First-principles data

Zinc replacing iron in intermetallic HfFeAl<sub>5</sub> (P4/mmm) (1 of 4 replaced) was studied in HSE, where its density of electronic states g(E) within roughly 0.4 eV on either side of the Fermi level equals 0.278 states/eV per atom.
Within SevenNet-0 (machine-learned potential), ordered Zn<sub>0.25</sub>Cd<sub>0.75</sub>GeN<sub>2</sub> (P1) is found to have a bulk modulus of 143 GPa.
Within r²SCAN, K2TeIBr3 (Fmm2) is found to have a v<sub>t</sub> (polycrystal) of 1.248 km s⁻¹ and a θ<sub>D</sub> from elastic constants of 123.1 K.
Tin replacing aluminum (8-fold site) in intermetallic CoAgAl<sub>3</sub> (P3m1) (1 of 18 replaced) was studied in r2SCAN+SOC, where its density of electronic states g(E) within roughly 0.4 eV on either side of the Fermi level equals 0.275 states/eV per atom.
intermetallic Nb<sub>5</sub>Ag (P2/m) was studied in GGA-PBEsol, where its density of electronic states g(E) within roughly 0.4 eV on either side of the Fermi level equals 0.952 states/eV per atom.
intermetallic FeRhCu<sub>2</sub>(100) (I-4m2) (film 3.7 angstroms in thickness) was studied in HSEsol, where its electron work function equals 4.6 eV.
LaRhBN(001) (P4/nmm) (film 22.4 angstroms in thickness) was studied in PET-OMAD-S (machine-learned potential), where its surface energy γ equals 0.6 J m-2.
The (11-20) surface of 1T-PdSe2 (P-3m1) (7.5 Å film) was studied in r²SCAN, where its electron work function equals 4.8 eV. Experimentally, PdSe2 (puckered pentagonal layered, Pbca) has a work function of 4.88 eV (film, 20 layers, Kelvin probe force microscopy).
The (101) surface of Mg2TaPt3 (P4/mmm) (11.1 Å film) was studied in GGA-PBEsol, where its electron work function equals 4.3 eV.
Within HSE, Sr<sub>2</sub>HFCl<sub>2</sub> (P-4m2) is found to have a calculated largest energy gap near the Fermi level of 5.592 eV and a calculated energy gap between occupied and unoccupied states of 5.592 eV.
intermetallic Rh<sub>3</sub>In<sub>4</sub> (R-3m) was studied in PET-OMat-S (machine-learned potential), where its ΔH<sub>f</sub> equals -0.4 eV/atom.
Within r2SCAN+D3(BJ), a free-standing 2D crystal of VSn<sub>3</sub>SSe<sub>7</sub> (Cm) (1 monolayer) is found to have a total magnetic moment per atom of 0.1 μB/atom.
Within DD-PBE0, Hg substituting for Zn in Zn2PN3 (Cmc21) (6.25% Hg) is found to have a calculated largest energy gap near the Fermi level of 3.989 eV and a calculated energy gap between occupied and unoccupied states of 3.989 eV. Measurements on undoped Zn2PN3 (Cmc21) find a band gap of 3.7 eV (powder, diffuse reflectance).
Within r²SCAN, intermetallic PtPdCu<sub>2</sub>(110) (Fm-3m) (film 10.5 angstroms in thickness) is found to have a density of electronic states g(E) within roughly 0.2 eV on either side of the Fermi level of 1.240 states/eV per atom.
Within r2SCAN0, a neutral Sb vacancy (next to 1 Al and 3 In) in In3AlAs2Sb2 (P1) (32-atom cell) (remark: doubtful) is found to have a calculated largest energy gap near the Fermi level of 1.233 eV and a calculated energy gap between occupied and unoccupied states of 1.233 eV.
The (110) surface plane of TaVWSi<sub>6</sub> (tantalum vanadium tungsten silicide) (Fmm2) (film 7.9 angstroms in thickness) was studied in r2SCAN+SOC (remark: doubtful: it includes the strain energy of another functional's geometry), where its surface energy γ equals 2.4 J m-2.